DFT results

AgSiTe2 (P-1) was studied in r2SCAN+rVV10, where its theoretical minimum vertical gap between the valence and conduction bands equals 0.97 eV.
Within DFT-r2SCAN, alpha-dicalcium silicate (P-3m1) is found to have a theoretical minimum vertical gap between the valence and conduction bands of 5.00 eV.
Within DFT-HSE06, Ba4SnIr2O12 (R-3m) is found to have a theoretical minimum vertical gap between the valence and conduction bands of 2.16 eV.
Within DFT-r2SCAN, In2NbO5 (Cm) is found to have a theoretical minimum vertical gap between the valence and conduction bands of 2.86 eV.
BaMnRuH6 (Cc) was studied in DFT-HSE06, where its theoretical minimum vertical gap between the valence and conduction bands equals 2.57 eV.
Tl8BaSnTe6 (I4/m) was studied in DFT-HSE06, where its theoretical minimum vertical gap between the valence and conduction bands equals 1.14 eV.
SrMgAsF (P4/nmm) was studied in DFT-HSE06, where its theoretical minimum vertical gap between the valence and conduction bands equals 2.15 eV and its theoretical fundamental gap including spin–orbit effects equals 2.05 eV.
Within DFT-HSE06, CaB2H8 (C2) is found to have a theoretical minimum vertical gap between the valence and conduction bands of 5.14 eV.
Mg2BeO3 (P-62m) was studied in DFT-r2SCAN, where its theoretical minimum vertical gap between the valence and conduction bands equals 4.57 eV.
Within DFT-HSE06, Sr2CrMn2As2O2 (I4/mmm) is found to have a theoretical minimum vertical gap between the valence and conduction bands of 1.63 eV.
Within HSEsol, CsAl(PO4)F (P3) is found to have a theoretical minimum vertical gap between the valence and conduction bands of 6.83 eV and a theoretical density of 3.36 g/cm³.
Within r2SCAN+rVV10, ScGa2CrSe6 (P21/m) is found to have a theoretical minimum vertical gap between the valence and conduction bands of 1.45 eV.
Ga2CrO5 (P-1) was studied in r2SCAN+U, where its theoretical minimum vertical gap between the valence and conduction bands equals 1.71 eV.
CrPS4 (chromium thiophosphate) (C2/m) was studied in DFT-HSE06, where its theoretical minimum vertical gap between the valence and conduction bands equals 2.21 eV. Experimentally, CrPS4 (C2/m) has an optical gap of 1.4 eV (optical absorption edge).
Within r2SCAN+U, FrFe2Cl7 (P-1) is found to have a theoretical minimum vertical gap between the valence and conduction bands of 2.13 eV.
Ni5Fe6TiO16 (P2/m) was studied in DFT-r2SCAN, where its theoretical minimum vertical gap between the valence and conduction bands equals 0.87 eV.
Co2Si3O8 (I2_12_12_1) was studied in DFT-HSE06, where its theoretical minimum vertical gap between the valence and conduction bands equals 4.10 eV.
Na4AlNH4 (P3m1) was studied in r2SCAN+rVV10, where its theoretical minimum vertical gap between the valence and conduction bands equals 3.12 eV.
Within r2SCAN+U+rVV10, LaVF7 (P21/c) is found to have a theoretical minimum vertical gap between the valence and conduction bands of 1.35 eV.
Within DFT-HSE06, MgCrO4 (magnesium chromate) (Cmcm) is found to have a theoretical minimum vertical gap between the valence and conduction bands of 3.87 eV.
BaMn3S4 (P2/c) was studied in DFT-r2SCAN, where its theoretical minimum vertical gap between the valence and conduction bands equals 1.87 eV.
Within r2SCAN+U, CdMn4O5 (I-4) is found to have a theoretical minimum vertical gap between the valence and conduction bands of 0.45 eV.
CdCo3S4 (P-43m) was studied in DFT-HSE06, where its theoretical minimum vertical gap between the valence and conduction bands equals 3.05 eV.
Within DFT-HSE06, LiFeSe2 (Pna2_1) is found to have a theoretical minimum vertical gap between the valence and conduction bands of 2.21 eV.